Computed values

Task: estimate the DFT-LDA result for SnSi4C5 in P3m1, no. 156.
Answer: electron effective mass m* 0.34 m₀

Q: What does SevenNet-0 (machine-learned potential) give for PdWTiHf in P4mm, no. 99?
A: The cell volume per atom is 17.3 Å3/atom.

Q: What does DD-r2SCANH give for wurtzite AlN in P63mc (+1% uniaxial strain along [0001])?
A: The calculated minimum direct band gap is 6.542 eV.
Experiment gives unstrained AlN (adamantine, P63mc) a band gap of 6.2 eV (300 K).

Task: estimate the rVV10 result for FeC2N2S2 in C2/m, no. 12 (under uniaxial strain of +0.75% in the [100] direction) (remark: not the ground state).
Answer: density of states within about 0.2 eV of the Fermi energy 0.400 states/eV per atom, spin polarization ratio near the Fermi energy -93.34 %, largest atomic spin magnetic moment 3.241 Bohr magnetons, ΔE vs. the undeformed cell 0.314 meV atom⁻¹ and axial stress under uniaxial loading (tensile positive) 0.789 GPa
When unstrained FeC2N2S2 (C2/m) is measured, the ordered moment is 4.95 μB (for Fe, 10 K, neutron powder diffraction).

Q: What does PET-MAD-S 1.6 (machine-learned potential) give for Cu2AuSbS4 in I-42m, no. 121 (uniaxial strain ∥ [001]: +2%, transverse dimensions constant)?
A: The frequency of the lowest Γ-point optical mode (negative values denote imaginary frequencies) is -32.78 cm-1.

Task: estimate the GGA-PBEsol result for Be2Pb2BiSb3 in C2.
Answer: cell volume per atom 29.3 Å3/atom

Q: What does r²SCAN give for Pb2GeSSe5 in P3m1 (on the lattice of Sn2GeSSe5)?
A: The density of states within about 0.2 eV of the Fermi energy is 0.260 states/eV per atom.

Q: What does GGA-PBEsol give for InLu5 in P4/mmm, no. 123?
A: The formation energy per atom is -0.15 eV per atom.